Simulation summary

CoTi (Pm-3m, No. 221) / DFT-r2SCAN (remark: not the ground state) / mean atomic volume 13.3 Å3/atom
LuBiO4 (P21/c) / DFT-r2SCAN / mean atomic volume 13.1 Å3/atom
TiB (Pnma), +4.5% uniaxial strain along [100] / DFT-HSE06 / mean atomic volume 10.8 Å3/atom; vs experiment: unstrained TiB (Pnma): volume = 10.67 Å³/atom (diffraction)
chalcopyrite-type Sb2SnZn, under uniaxial strain of +1.5% in the [100] direction / DFT-HSE06 / mean atomic volume 31.9 Å3/atom
STe3Zr2 (Pm, No. 6) / r2SCAN+rVV10 / mean atomic volume 29.5 Å3/atom
GeMgPb2Te4 (Cmmm, No. 65) / SOGGA / mean atomic volume 29.5 Å3/atom
W (Fd-3m, No. 227) / PET-OMat-S (machine-learned potential) / mean atomic volume 16.8 Å3/atom; vs experiment: W (Im-3m): volume = 15.85 Å³/atom (298 K, diffraction)
Cu2GeSe3 (Cmc21) / DFT-PBEsol / mean atomic volume 21.3 Å3/atom; vs experiment: Cu2GeSe3 (Cc): volume = 21.48 Å³/atom (293 K, diffraction)